First-principles data

HSE run on delafossite silver aluminum oxide [R-3m, #166] finished: theoretical E_gap = 2.75 eV [experiment: band gap 3.2 eV (3-layer polytype, powder, diffuse reflectance)]
r²SCAN+D3(BJ) run on PtHfSe4 [P2/m, #10] finished: theoretical E_gap = 0.38 eV
DFT-LDA run on SnGe2SiO8 [Imm2, #44], P = 4 GPa finished: theoretical E_gap = 2.21 eV
mBJ run on YAlO3 (yttrium orthoaluminate) [Imma, #74], P = 2 GPa finished: theoretical E_gap = 5.68 eV
rev-vdW-DF2 run on B1-MoN [Fm-3m] finished: theoretical E_gap = 0.00 eV [experiment: band gap 0 eV (B1, a metal, no gap)]
r²SCAN run on Al2LuLaO6 [P-3m1, #164], P = 12 GPa finished: theoretical E_gap = 4.26 eV
RPBE run on LaAgOS (lanthanum silver oxysulfide) [P3m1, #156] finished: theoretical E_gap = 0.34 eV
GW (G₀W₀@PBE) run on hexagonal boron nitride, uniaxial strain ε = +2% along [1-100] finished: theoretical E_gap = 4.97 eV [experiment: unstrained BN (hexagonal, P63/mmc): band gap 6.4 eV (approximate)]
GGA-PBEsol run on BaGe6N8 [Imm2, #44] finished: theoretical E_gap = 2.91 eV
HSE run on TiSiC2 [P6_3mc, #186] finished: theoretical E_gap = 1.88 eV
SCAN run on AuCsC2N2 [R-3, #148] finished: theoretical E_gap = 3.93 eV
GGA-PBE run on Cs2O (cesium monoxide) [R-3m, #166] finished: theoretical E_gap = 0.54 eV [experiment: band gap 2.0 eV (approximate)]
PBE+D2 run on marcasite-type ruthenium diantimonide, +1.5% (100) biaxial strain (remark: doubtful: the gap is so narrow that the bands may be crossed or inverted) finished: theoretical E_gap = 0.05 eV [experiment: unstrained RuSb2 (Pnnm): band gap 0.33 eV (electrical transport)]
PW91 run on Pb2ZrTiO6 (PZT 50/50) [I4/m, #87], +3% (001) biaxial strain finished: theoretical E_gap = 2.08 eV
HSEsol run on CoCs3F6 [Fm-3m, #225] (remark: not the ground state) finished: theoretical E_gap = 0.00 eV
GGA-PBEsol run on GaInY2O6 [P-6m2, #187], under biaxial strain of +2% in the (0001) plane, other dimensions fixed finished: theoretical E_gap = 2.12 eV
HSE06@PBE run on GaAl2In3N6 [P31m, #157] finished: theoretical E_gap = 1.86 eV
rev-vdW-DF2 run on CuSe (copper monoselenide) [P6_3/mmc, #194], starting from the NiAs-type structure finished: theoretical E_gap = 0.00 eV
GGA-PBE run on Cd2SnS2Se [P3m1], on the lattice of Cd2ZnS2Se finished: theoretical E_gap = 0.47 eV
r²SCAN run on Ga3InN4 [P6_3mc, #186], [1-100]–[0001] shear strain: +1.12% finished: theoretical E_gap = 1.53 eV [experiment: Ga3InN4 (alloy, P63mc): band gap 2.55 eV (film, 105 nm, 295 K, optical transmission)]
GGA-PBE run on NbTaK6O16 [C2, #5], -1% (001) biaxial strain finished: theoretical E_gap = 2.92 eV
GGA-PBEsol run on KC [I4_1/acd, #142] finished: theoretical E_gap = 3.20 eV
HSE run on MnI2, sheet (remark: not the ground state) finished: theoretical E_gap = 3.08 eV
GGA-PBE run on WTiO5 [Pmn2_1, #31] finished: theoretical E_gap = 0.91 eV